DFT results

1. CoPt2Ni (P3m1): PET-OMat-S (machine-learned potential) atomic volume 13.6 A^3/atom
2. Pb2SnS2Se (#44), (001) biaxial strain, ε = +1.5%: GGA-PBEsol atomic volume 26.3 A^3/atom
3. In4C2Ge (#160), at 3 gigapascals: PET-OMat-S (machine-learned potential) atomic volume 20.0 A^3/atom
4. VN (Fm-3m), at 9 GPa: GGA-PBE atomic volume 8.5 A^3/atom; vs expt.: VN (Fm-3m) at ambient pressure: volume 8.77 Å³/atom (diffraction)
5. Pt7Sb (#225): GGA-PBEsol atomic volume 15.7 A^3/atom
6. CuSbCl4 (#12): PBE+D3(BJ) atomic volume 24.7 A^3/atom
7. MgPb3O4 (#107), (001) biaxial strain, ε = +1.5%: rev-vdW-DF2 atomic volume 19.5 A^3/atom
8. Cu4Zn4AsP3 (#215), (001) biaxial strain, ε = +3%: DFT-LDA atomic volume 14.7 A^3/atom
9. Ti2TaNb3N6 (#8), (100) biaxial strain, ε = +2.4%: PET-OMat-S (machine-learned potential) atomic volume 11.0 A^3/atom
10. MnCo2NiAl4 (#47), Pmmm site ordering: SevenNet-l3i5 (machine-learned potential) atomic volume 12.1 A^3/atom
11. α-quartz SiO2 (#154), +1.2% [0001] uniaxial strain: SevenNet-0+D3(BJ) (machine-learned potential) atomic volume 12.7 A^3/atom; vs expt.: unstrained SiO2 (P3121): volume 12.58 Å³/atom (diffraction)
12. ordered Cd0.75Zn0.25Se (#4): GGA-PBE atomic volume 27.8 A^3/atom